Compound; Space group; Case; measured; Functional; Remark; Cell volume per atom [Å3/atom]
lead dioxide; Pnma; +3% axial strain in the [010] direction; unstrained PbO2 (P42/mnm): volume 13.88 Å³/atom (diffraction); r²SCAN; -; 13.5
WCo7; Fm-3m; (001) in-plane biaxial strain of +1%; -; LDA; -; 10.6
Ba3ZrTi2O9; Pmm2; (010) in-plane biaxial strain of +2%; -; rigid-ion Morse (force field); doubtful; 13.9
Sn3Ge3Se5Te; P4mm; (001) in-plane biaxial strain of +1.6%; -; r²SCAN; -; 27.0
NpSn3; Pm-3m; (001) in-plane biaxial strain of +4.5%; unstrained NpSn3 (Pm-3m): volume 24.77 Å³/atom (diffraction); PET-OMat-S (machine-learned potential); -; 26.2
MgSn5O6; P4mm; -; -; r2SCAN+D3(BJ); -; 17.3
CaGa2Se2Te2; Cccm; +2.4% biaxial strain in the (001) plane; -; r²SCAN; -; 29.9
CsRb3Zn2Sn2; Pm; -; -; r²SCAN; -; 40.8
D03 Cu3Al; -; -; -; MS1; -; 12.0
Ti2IrSi2; P4/mbm; -; -; SevenNet-0 (machine-learned potential); -; 14.8
barium chromate; I4_1/a; -1.5% axial strain in the [100] direction; unstrained BaCrO4 (Pnma): volume 15.38 Å³/atom (diffraction); r²SCAN; -; 15.7
HfTaS3Te; P3m1; -; -; rev-vdW-DF2; -; 22.2
carbon diselenide; Pnma; -; -; PET-MAD-S 1.6+D3(BJ) (machine-learned potential); -; 29.2
Cu7Tl; Fm-3m; -; -; HSE06; -; 13.5
ordered In0.75Ga0.25As; Amm2; (001) in-plane biaxial strain of +1.5%; -; PET-MAD-S 1.6 (machine-learned potential); -; 28.8
In3AlN3P; P3m1; -; -; PET-OMAD-S (machine-learned potential); -; 16.2
CoCrF6; R-3; -; -; SOGGA11; -; 14.2
Sr4Te3S; Pm-3m; +1% uniaxial strain along [001]; -; PET-OMat-S (machine-learned potential); -; 36.0
Cu3AsS3Se; Cm; -; -; PBEsol; -; 18.5
Ge2TeSe6; C2/m; (010) in-plane biaxial strain of +0.8%; -; rev-vdW-DF2; -; 24.8
Mg2Ta2O7; C2/m; -; -; PBEsol; -; 13.5
Pt4CuZn3; I4/mmm; (110) in-plane biaxial strain of +3%; -; PBEsol; -; 14.3
La2SbSe; Imma; -; -; r²SCAN; -; 31.9
Pb4SnS3Se2; I4/mmm; -1% axial strain in the [110] direction; -; N12; -; 26.7